DFT results

Formula	Space group	Case	Functional	Remark	Result	experimental value
iron nickel telluride (FeNi₂Te₄)	C2/m	under 10 GPa pressure	N12	-	volume per atom 17.3 A^3/atom	-
ScCo3B2	P6/mmm	+3% uniaxial strain along [11-20], other dimensions held	WC	-	electronic density of states near the Fermi level (within about 0.2 eV) 0.535 states/eV per atom	-
Ti2As2TeSe	Imm2	-	PBEsol+DMFT	-	long-time d-shell moment in the paramagnet (maximum over sites) 0.033 μ_B; largest unscreened (instantaneous) d-shell local moment 1.590 μ_B; ratio of the quasiparticle effective mass to the band mass 1.085	-
Y-Li-Ag compound YLi₄Ag	F-43m	-	DFT-HSE06	-	bulk modulus B_0 28 GPa	-
BaPt	R-3m	-	DFT-HSE06	-	bulk modulus B_0 20 GPa	-
ScGaAlN3	I4mm	at 4 GPa	DD-RSH-CAM	-	calculated E_g (direct) 2.181 eV	-
ordered ZnGe₀.₅Si₀.₅P₂	I-4	-	PBEsol+D3(BJ)	doubtful: it includes the strain energy of another functional's geometry	E_f -0.22 eV per atom	-
ilmenite-type ZnTiO3	R-3	-	MACE-MPA-0 (machine-learned potential)	-	volume per atom 10.7 A^3/atom	-
SrMgAu2In2	P-3m1	-	DFT-HSE06	-	E_f -0.54 eV per atom	-
BiS2	P-1	-	rVV10	without LO-TO splitting	maximum zone-center phonon frequency (no LO-TO splitting) 425 cm⁻¹	-
1T-tantalum diselenide	-	under uniaxial strain of +1.6% in the [11-20] direction, other dimensions fixed	rev-vdW-DF2	-	calculated VBM–CBM gap 0.00 eV	unstrained TaSe2 (P63/mmc): band gap 0 eV (a metal, no gap)
Ta-Co compound Ta₂Co	I4/mcm	-3% biaxial strain parallel to (001), zero out-of-plane strain	DFT-HSE06	without LO-TO splitting	maximum zone-center phonon frequency (no LO-TO splitting) 347 cm⁻¹	-
ordered K₁.₅Rb₀.₅AuP	Pm	-	DFT-HSE06	-	CBM effective mass 0.33 m₀	-
barium strontium lead sulfide (BaSr₂Pb₃S₆)	C2/m	-	DFT-HSE06	-	unit cell dimension a 7.448 Å; cell length b 12.89 Å; unit-cell edge length c 7.435 Å; calculated density 5.559 g/cm3; average nearest-neighbor distance 2.972 Å; β (conventional cell) 109.5 degrees	-
cesium strontium bismuth arsenide (Cs₂Sr₂BiAs)	P4mm	-	DFT-PBEsol	-	CBM effective mass 0.18 m₀	-
K2TiRuC6	Fm-3m	on the lattice of K2TiRuO6	PBEsol+DMFT	-	long-time d-shell moment in the paramagnet (maximum over sites) 0.000 μ_B; largest unscreened (instantaneous) d-shell local moment 1.506 μ_B; ratio of the quasiparticle effective mass to the band mass 1.002	-